Simulation summary

Experimentally, V3Sb (Pm-3n) has a volume of 14.71 Å³/atom (diffraction). GAM gives A15 V3Sb (space group Pm-3n) a cell volume per atom of 14.6 A^3/atom. DFT-PBEsol gives MnCo2In (space group Fm-3m) a net magnetic moment μ of 1.07 μ_B/atom. MACE-MPA-0 (machine-learned potential) predicts that Pd7Sn (space group Fm-3m) has a cell volume per atom of 16.1 A^3/atom. DFT-r2SCAN gives Zn4Al3GaAs4O4 (space group P1) (remark: doubtful) a static dielectric constant of 13.5.